Computed values

formula  space group  case  experimental value  theory  remark  computed direct gap Eg,dir [eV]
Al4N3F3  C2  +2% biaxial strain in the (001) plane  -  HSE06@PBE  -  4.332
WMo2Si6  C222  +1% biaxial strain in the (010) plane  -  SCAN  -  0.755
cubic TlI  -  -  TlI (Cmcm): band gap 2.87 eV (single crystal, 2 K, polarised reflectance)  DFT-HSE06  -  2.403
Cd2Sb2O7  Fd-3m  -  -  HSE06@PBE  -  2.244
cubic perovskite AgMgF3  -  lattice parameters set to NaMgF3 values  -  GW (G0W0 from PBE)  -  5.783
B1 CsCl  -  ε_biax = -1% in the (001) plane  unstrained CsCl (Pm-3m): band gap 8.3 eV  PBEsol+SOC  -  4.936
monoclinic ordered Sn0.25Si0.75O2  C2  ε_biax = -2.4% in the (001) plane  -  DFT-PBEsol  -  3.475
monoclinic PbSnSTe  C2/m  uniaxial [010] strain of +0.5%  -  DFT-PBE  doubtful: the gap is so narrow that the bands may be crossed or inverted  0.162
CsLiCrO4  F-43m  -  -  DFT-PBEsol  -  2.859
ZrSnS2Se2  -  sheet, uniaxial Δa/a0 = -1%, with a the shortest lattice vector  -  HSE03  doubtful: the gap is so narrow that the bands may be crossed or inverted  0.994
orthorhombic InBr  Cmcm  lattice parameters set to InI values  unstrained InBr (Cmcm): smallest direct gap 2.33 eV (2 K, polarised reflection)  HSE06@PBE  -  2.447
trigonal Mg3Hg3Se2Te4  P3m1  -  -  DFT-PBEsol  doubtful: the gap is so narrow that the bands may be crossed or inverted  0.120
orthorhombic In2AlAsSb2  Imm2  under 3 GPa pressure  -  PBE+D4  -  0.273
rhombohedral ordered PbS0.5Se0.5  R-3m  -  PbS0.5Se0.5 (alloy, Fm-3m): band gap 0.33 eV (300 K)  PW91  -  0.494
orthorhombic HfSi2O6  C222  ε_biax = -0.8% in the (100) plane  -  PBE0  -  7.579
tetragonal AlNbO4  P-4m2  -  -  GW (G0W0 from PBE)  -  3.376
Mg2SnGeN4  Pc  -1% biaxial strain in the (001) plane  -  HSE06@PBE  -  3.043
GeF4  I4/mmm  -  -  WC  -  4.056
zinc-blende CdS  F-43m  -  band gap 2.42 eV (sphalerite, 298 K)  HSE03  -  1.933
Sn3ZrS4Se4  P-3m1  on the lattice of Sn3GeS4Se4  -  r2SCAN+D3(BJ)  -  1.253
trigonal Ga2AlAs3  P3m1  ε_biax = -1.2% in the (0001) plane  -  HSE06@PBE  -  1.554
In6Se5S  -  sheet, +2.4% in-plane biaxial strain  -  revPBE  -  1.107
tetragonal ordered CsSnCl1.5Br1.5  P-4m2  uniaxial [100] strain of +2.4%  unstrained CsSnCl1.5Br1.5 (alloy, Pm-3m): band gap 2.26 eV (diffuse reflectance)  LAK  -  1.200
tetragonal YOCl  P4/nmm  -  -  DFT-PBE  -  5.125